Formula, Symmetry, System, Method, Remark, Volume per atom [Å3/atom], lab value
W2Re2Se7Te, Pm, -, optB88-vdW, -, 22.0, -
MnP-type NiGe, -, -, DFT-PBEsol, -, 13.1, volume 13.40 Å³/atom (diffraction)
B2NSb, No. 156, -, SevenNet-l3i5 (machine-learned potential), doubtful: it relaxed to a cell whose proportions differ from the given one's by over 8%, 11.9, -
Ni, -, -0.5% biaxial strain in the (111) plane, DFT-PBEsol, -, 10.3, "unstrained Ni (Fm-3m): volume 10.94 Å³/atom (293 K, diffraction)"
Zn8S3Se5, No. 160, -, Stillinger-Weber (force field), -, 21.7, -
W7Mo, No. 115, +1% uniaxial strain along [110], PET-MAD-S 1.6 (machine-learned potential), -, 16.2, -
NiAs-type MnTe, -, -, PET-OMat-S (machine-learned potential), doubtful: it relaxed to a cell whose proportions differ from the given one's by over 8%, 23.3, volume 24.89 Å³/atom (diffraction)
CaSn2ZnS4, No. 99, -, rev-vdW-DF2, -, 23.0, -